DFT results

r²SCAN+D3 predicts that ZrSb3 (space group P21/m) has a formation energy from the elements of -0.5 eV atom⁻¹. r²SCAN+rVV10 predicts that 1T-cobalt ditelluride has a mean atomic volume of 22 Å^3/atom. As measured, CoTe2 (Pnnm) has a volume of 21.60 Å³/atom (diffraction). GGA-PBEsol predicts that B8 Hf5 Li2 (space group P$\bar{3}$m1, no. 164) has a mass per unit volume of 9.04 g/cm³, an energy relative to competing phases of 50 meV/atom and a Fermi-level density of states of 0.37 per eV per atom. HSE gives O6 Sn1 Ti2 (space group P4$_{2}$/mnm, no. 136) a net magnetic moment μ of 0.0 μB per atom. HSE gives Ga1 Na1 O6 Sb1 Y1 (space group Pc, no. 7) a theoretical minimum direct energy gap of 4.42 eV and a bandgap calculated with spin–orbit coupling (SOC) of 4.41 eV. r²SCAN predicts that Al1 Ge1 N2 Ti6 (space group R32, no. 155) (treated as non-magnetic) has a formation energy from the elements of -1.1 eV atom⁻¹. derived from HSE06, and from the study of self-trapping (r²SCAN, with the carrier's self-interaction removed), with any spin-orbit correction predicts that F5 H2 K3 O2 Zn2 (space group C2, no. 5) has a theoretical band gap (including any spin-orbit correction) minus the self-trapped hole level depth of 2.60 eV. r²SCAN gives TaBe (space group Cmcm) a net magnetic moment μ of 0.0 μB per atom. r²SCAN gives Lu7ThV8O24 (space group Pm) an incompressibility of 201 GPa. r²SCAN predicts that Cu2 Li1 P1 S4 (space group Pmn2$_{1}$, no. 31) has a mass per unit volume of 3.40 g/cm³, an energy relative to competing phases of -7 meV/atom and an atomization energy per atom of 3.69 eV atom⁻¹. r²SCAN+U predicts that manganese orthoarsenate (Mn$_{3}$(AsO$_{4}$)$_{2}$) (space group P2$_{1}$/c, no. 14) has a theoretical bandgap energy of 2.3 eV. HSE predicts that Cu1 N1 S1 Zr1 (space group R$\bar{3}$m, no. 166) has a theoretical minimum direct energy gap of 2.45 eV. r²SCAN predicts that Cu1 Li2 O4 P1 (space group P3$_{2}$21, no. 154) has an E$_{ST}$(h⁺) of 1.11 eV and an ε$_{STH}$ − ε$_{VBM}$ of 2.34 eV. r²SCAN gives Ag1 Ge2 Ti1 (space group P$\bar{1}$, no. 2) a formation energy from the elements of -0.2 eV atom⁻¹. r²SCAN predicts that Ir1 Nb1 Ta1 (space group Cmm2, no. 35) has a mean atomic volume of 17 Å^3/atom. revTPSS predicts that Ge3 Ru8 Si4 Ti1 (space group Pm$\bar{3}$m, no. 221) has a theoretical bandgap energy of 0.0 eV. HSE gives Hf3 O32 Pt1 Ti12 (space group C2, no. 5) a theoretical bandgap energy of 3.6 eV. r²SCAN gives CaCuSF (space group P4/nmm) a mass per unit volume of 4.28 g/cm³, an energy relative to competing phases of 3 meV/atom and an atomization energy per atom of 4.74 eV atom⁻¹. r²SCAN gives copper(I) arsenide (Cu$_{3}$As) (space group Pm$\bar{3}$m, no. 221) a net magnetic moment μ of 0.0 μB per atom. r²SCAN+rVV10 gives Ba1 La2 Se5 Zn1 (space group Pnma, no. 62) a mass per unit volume of 5.68 g/cm³, an energy relative to competing phases of 73 meV/atom and an atomization energy per atom of 4.84 eV atom⁻¹. r²SCAN predicts that Ca2 O8 Te1 W1 (space group P2/c, no. 13) has a shear modulus G of 39 GPa and a Young's modulus of 102 GPa. r²SCAN gives In1 N5 Zr4 (space group R$\bar{3}$m, no. 166) a mean atomic volume of 14 Å^3/atom. r²SCAN predicts that Rb1 Si1 Te2 (space group Fmm2, no. 42) has a formation energy from the elements of -0.6 eV atom⁻¹. r²SCAN gives the (02$\bar{2}$1) surface plane of plumbous oxide (PbO) (space group R$\bar{3}$, no. 148) a surface energy of 0.2 J/m2.